monoclinic KHClI (space group Pm), external pressure of 2 GPa
functional: r2SCAN
crystal density: 3.059 g/cc
average nearest-neighbor distance: 2.029 angstrom
minimum distance from K to its nearest neighbors: 3.215 angstrom
longest K–X distance (X = first-shell neighbor): 3.484 angstrom
(V − V$_{0}$)/V$_{0}$: -25.94 %

monoclinic BaAs$_{2}$P (space group C2/m)
functional: PBEsol
E$_{form}$: -0.7 eV per atom

antiperovskite Co$_{4}$N, uniaxially strained by +1% along [111]
functional: PBEsol+DMFT
largest local d moment surviving at long times in the paramagnet: 1.719 μ_B
max. instantaneous d moment: 1.915 μ_B

Na2YBiTe3Se (space group Pm), +2% biaxial strain in the (010) plane
functional: HISS
theoretical energy band gap: 2.3 eV

Ca2SnF8 (space group C2/m)
functional: PBEsol
volume per atom: 14 A^3/atom

orthorhombic In$_{2}$O$_{3}$ (space group Pbcn), -3% biaxial strain parallel to (010)
functional: r2SCAN
volume per atom: 12 A^3/atom
observed: unstrained In2O3 (R-3c): volume = 12.61 Å³/atom (diffraction)

trigonal Zn$_{4}$Hg$_{2}$S$_{3}$Te$_{3}$ (space group P3m1)
functional: PBEsol
elastic stiffness coefficient c$_{44}$: 13.89 GPa
VRH Poisson's ratio: 0.347
polycrystalline longitudinal elastic wave velocity v$_{l}$: 3.583 km s⁻¹
S-wave velocity of the polycrystalline material: 1.734 km s⁻¹
Debye temperature derived from elastic moduli: 197.2 K

K2H2TeS (space group Cm)
functional: PET-MAD-S 1.6+D3(BJ) (machine-learned potential)
remark: doubtful
formation energy referenced to the P1 phases of KHTe and KHS: 11.95 meV atom⁻¹

orthorhombic Al$_{2}$InP$_{3}$ (space group Imm2)
functional: PBEsol
theoretical energy band gap: 1.4 eV

hexagonal AlRuZr$_{4}$C$_{2}$ (space group P-6m2)
functional: PET-OMat-S (machine-learned potential)
lowest zone-centre optic mode frequency (negative when imaginary): 52.73 cm⁻¹

AlGa2Ge (space group P4/mmm)
functional: PBEsol
c-axis resistivity scaling figure of merit (ρ$_{0λ}$): 5.789 10⁻¹⁶ Ω m²

orthorhombic HfScB$_{4}$ (space group Immm)
functional: PBEsol
E$_{form}$: -1.0 eV per atom

tetragonal In$_{2}$Pd$_{3}$W (space group P4/mmm)
functional: PET-OMat-S (machine-learned potential)
remark: without LO-TO splitting
highest Γ-point phonon frequency: 167 cm⁻¹

K4IClBr2 (space group I-4), +2.25% biaxial strain in the (001) plane
functional: PBEsol
remark: without LO-TO splitting
highest Γ-point phonon frequency: 149 cm⁻¹

monoclinic Cu$_{3}$SrBa$_{2}$O$_{6}$ (space group C2/m), +0.8% biaxial strain parallel to (100)
functional: PBEsol
remark: without LO-TO splitting
highest Γ-point phonon frequency: 446 cm⁻¹

cubic HfMg$_{2}$O$_{4}$ (space group Fd-3m), external pressure of 4 GPa
functional: GLLB-SC
theoretical energy band gap: 8.0 eV

orthorhombic Nb$_{2}$Hf$_{2}$CN$_{3}$ (space group Pmmm)
functional: r2SCAN
average DOS within approximately ±0.2 eV of the Fermi level: 0.367 states/eV per atom

V4Ni (space group C2/m), +3% biaxial strain in the (001) plane
functional: PET-OMat-S (machine-learned potential)
E(ε) − E(0): 16.75 meV atom⁻¹
mean in-plane stress σ$_{∥}$ (positive = tensile): 7.160 GPa

hexagonal AlTaZrC (space group P6$_{3}$mc)
functional: BEEF-vdW
average DOS within approximately ±0.2 eV of the Fermi level: 0.330 states/eV per atom

ZnCdP4 (space group Pc), +1.5% shear strain between [010] and [001]
functional: HSE06
theoretical energy band gap: 2.1 eV

cubic Cd$_{8}$PdNi$_{3}$ (space group Pm-3m), in the Ni$_{3}$PdIn$_{8}$ lattice
functional: r2SCAN
average nearest-neighbor distance: 2.683 angstrom
average Cd-site bond length (10 nearest neighbors): 2.946 angstrom

LuTaN2O (space group Pmc21)
functional: LDA
theoretical energy band gap: 1.4 eV

tetragonal Zn$_{3}$BeS$_{4}$ (space group I-42m)
functional: PBEsol
bulk modulus K: 83 GPa

rhombohedral HgCd$_{3}$S$_{2}$Se$_{2}$ (space group R3m), applied [0001]–[11-20] shear of +3.38%
functional: HSE06
theoretical energy band gap: 1.0 eV